- MgGeN₂ in No. 166: TASK average electron effective mass 0.44 m₀
- beta′-MgAg: DFT (LDA) ΘD (elastic) 317.5 K
- rock-salt MgSe in No. 225, +1.8% shear strain between [110] and [001]: DFT-PBEsol static relative permittivity 18
- antifluorite Na₂Te, at 2 GPa: DFT-PBE directionally averaged hole effective mass (harmonic mean) 0.634 m₀
- tetragonal ZnF₂: GW (G0W0 from PBE) theoretical minimum direct band gap 7.141 eV; vs expt.: band gap = 7.0 eV
- B1 LiCl: DFT-PBEsol mean atomic volume 16 Å³ per atom; vs expt.: volume = 17.00 Å³/atom (diffraction)
- PbMgSe₂ in No. 166: DFT-PBEsol formation energy per atom -0.9 eV per atom
- rock-salt CaTe, -2% biaxial strain in the (111) plane: DFT-PBEsol theoretical bandgap 1.1 eV; vs expt.: unstrained CaTe (Fm-3m): optical gap = 4.1 eV